Simulation summary

Formula	Space group	Case	experiment	Method	Remark	Calculated energy gap [eV]
cubic BaMg2Tl(110) surface	Fm-3m	thickness t = 8.1 Å	-	PBE+D3(BJ)	-	0.0
rock-salt TiC(001) surface	Fm-3m	thickness t = 12.9 Å	-	DFT (PBE)	-	0.0
CuZr2	C2/m	-	CuZr2 (I4/mmm): band gap 0 eV (a metal, no gap)	DFT (PBE)	-	0.0
tetragonal NbN(110) surface	I41md	thickness t = 4.1 Å	bulk NbN (phase not stated): band gap 0 eV (a metal, no gap)	HSE06 hybrid DFT	-	0.0
Mo2SeSTe2	-	sheet	-	LDA (VWN)	-	1.1
α-NaHg(001) surface	-	thickness t = 10.7 Å	-	PBEsol+D3(BJ)	-	0.0
cubic ZrSn3C4	P-43m	-	-	GLLB-SC	-	2.9
zinc-blende InAs	-	-	band gap 0.36 eV (300 K)	r²SCAN0	-	1.6
Pb4SnS4Se	I4mm	-	-	HSEsol	-	0.6
monoclinic Cd3ZnO4(010) surface	C2/m	thickness t = 4.9 Å	bulk Cd3ZnO4 (alloy, Fm-3m): optical gap 2.8 eV	DFT (PBE)	doubtful: the gap is so narrow that the bands may be crossed or inverted	0.1
BaGa2As2	P21/c	(010) surface, 10.1 Å film	-	PBE0@PBE	-	1.7
ScSbSe2Te	R3m	sheet, 2 layers	-	DFT-LDA	doubtful: so small a gap may close between the k-points	0.0
InAlSb2	R3m	(11-20) surface, 11.2 Å film	-	MS2	-	0.7
trigonal AlBN2	P3m1	-	-	WC	-	4.1
orthorhombic WMo(100) surface	Cmmm	thickness t = 9.5 Å	-	rVV10	-	0.0
trigonal Ti2MoWFe8	P3m1	-	-	DFT (PBEsol)	doubtful	0.0